* tetragonal FePt$_2$Ni (P4/mmm), -0.75% equibiaxial strain in (001): EAM (force field) average volume per atom 12.7 Å3/atom
* tetragonal magnesium orthogermanate (I-42d), -3% equibiaxial strain in (001): HSE06 a-axis lattice constant 6.891 angstrom, c-axis lattice parameter 6.966 angstrom, crystal density 3.720 g/cm³, mean NN distance 1.810 angstrom, minimum first-shell coordination distance d$_{min}$ of Ge 1.752 angstrom, distance from germanium to the furthest atom in its first coordination sphere 1.752 angstrom; vs experimental value: unstrained Mg2GeO4 (orthorhombic, Pnma): density = 4.02 g/cm³
* monoclinic Ag$_2$CaCl$_4$ (C2/m): GFN1-xTB (tight binding) (remark: doubtful: it relaxed to a cell whose proportions differ from the given one's by over 8%) lowest zone-centre optic mode frequency (negative when imaginary) 42.90 1/cm
* monoclinic RbVP$_2$O$_8$ (C2/m): r2SCAN average volume per atom 14.4 Å3/atom; vs experimental value: RbVP2O8 (P21/c): volume = 14.31 Å³/atom (diffraction)
* trigonal RaMnSeO$_6$ (P312), 6 GPa: HSE12s total magnetic moment per atom 0.33 Bohr magnetons per atom
* monoclinic NiTa$_2$Se$_6$ (C2/m): HSE06 (remark: doubtful: it includes the strain energy of another functional's geometry) enthalpy of formation -0.80 eV/atom
* Mn2GeBr6 (C2/m): HSE06 total magnetic moment per atom 1.11 Bohr magnetons per atom
* hexagonal Hf$_2$Zr$_2$Al$_3$ (P6/mmm), +1% equibiaxial strain in (0001): PBEsol average volume per atom 19.3 Å3/atom